Simulation summary

| Crystal | Space group | Case | Method | Remark | Mean atomic volume [Å³ per atom] | measured |
|---|---|---|---|---|---|---|
| ordered GaSe$_{0.75}$S$_{0.25}$ | P3m1 | - | PBE+D3(BJ) | - | 23.8 | - |
| SnPb$_3$O | Pm$\bar{3}$m | - | PBEsol | - | 25.0 | - |
| ZnCoSiO$_4$ | Imma | +1% biaxial strain in the (100) plane | rigid-ion Morse (force field) | - | 10.0 | - |
| Mo3Al8 | C2/m | -2% uniaxial strain along [010] | SevenNet-0 (machine-learned potential) | doubtful: it relaxed to a cell whose proportions differ from the given one's by over 8% | 15.2 | - |
| rhombohedral elemental antimony | - | - | PBE+D3(BJ) | - | 29.8 | volume 30.21 Å³/atom (299 K, diffraction) |
| Hg7S5Se2 | R3m | - | PBE | - | 28.3 | - |
| SnMg$_{14}$Sb | Amm2 | +1.2% biaxial strain in the (001) plane | PBEsol | - | 23.1 | - |
| PdK$_2$C$_2$ | P$\bar{3}$m1 | - | PBE | - | 24.4 | - |
| NiPtGeSi | Pmn2$_1$ | -3% uniaxial strain along [010] | PET-OMat-S (machine-learned potential) | - | 14.5 | - |
| In2GaAs3 | C2221 | - | MACE-MPA-0 (machine-learned potential) | - | 27.7 | - |
| MoW$_2$Si$_6$ | C2/m | -1.5% biaxial strain in the (001) plane | PET-OMAD-S (machine-learned potential) | - | 13.1 | - |
| Ag$_6$Mo | Fm$\bar{3}$m | - | MACE-MPA-0 (machine-learned potential) | - | 19.6 | - |
| yellow indium triiodide | - | - | rev-vdW-DF2 | - | 42.9 | - |
| ordered Al$_{0.875}$Ga$_{0.125}$As | Pm | - | PET-MAD-S 1.6 (machine-learned potential) | - | 22.9 | - |
| ε-InSe | P-6m2 | - | PET-OMat-S+D3(BJ) (machine-learned potential) | - | 29.3 | - |
| Ge$_2$SnSe$_2$Te | Imm2 | - | PET-MAD-S 1.6 (machine-learned potential) | - | 26.4 | - |
| PbSiGe2 | R3m | - | PBE | - | 27.5 | - |
| GeSiO4 | C2 | -1.6% biaxial strain in the (001) plane | PBE | - | 15.5 | - |
| cubic germanium monoselenide | - | - | PBE | - | 23.3 | GeSe (Pnma): volume 22.91 Å³/atom (diffraction) |
| wurtzite cuprous iodide | P6$_3$mc | - | PBE | - | 28.1 | volume 28.51 Å³/atom (diffraction) |
| NaCl-type tin monophosphide | - | -4.5% uniaxial strain along [001] | PBEsol | - | 20.3 | - |
| SnSi$_2$O$_6$ | C222 | at 5 GPa | PBE | - | 15.5 | - |
| ordered SrZr$_{0.5}$Ti$_{0.5}$O$_3$ | P4/mmm | P4/mmm order with 33% unlike pairs | rigid-ion Morse (force field) | - | 13.3 | - |
| Ta2O5 | Cmmm | -3% uniaxial strain along [100] | PBE | - | 14.0 | unstrained Ta2O5 (Pmmm): volume 12.73 Å³/atom (diffraction) |
| Rh$_3$Ru | P6$_3$/mmc | - | SevenNet-0 (machine-learned potential) | - | 14.2 | - |
| CuO (copper(II) oxide) | P4$_2$/mmc | +2% uniaxial strain along [110] | PET-MAD-S 1.6 (machine-learned potential) | - | 10.7 | unstrained CuO (C2/c): volume 10.13 Å³/atom (diffraction) |
| AlCoRuNb | P4mm | - | PBE | - | 14.1 | - |
| ZrTiSi2 | Cmmm | - | PET-MAD-S 1.6 (machine-learned potential) | - | 16.3 | - |
| V | Im-3m | at 5 GPa | PET-OMAD-S (machine-learned potential) | - | 12.6 | V (Im-3m) at ambient pressure: volume 13.88 Å³/atom (diffraction) |
| CrW$_2$Ta$_2$Hf | C2/m | - | PBEsol | - | 16.8 | - |
| rock salt scandium monoantimonide | Fm$\bar{3}$m | - | PW91 | - | 25.4 | volume 25.05 Å³/atom (diffraction) |
| Si$_4$GeCSn$_2$ | Cm | - | r²SCAN | - | 20.8 | - |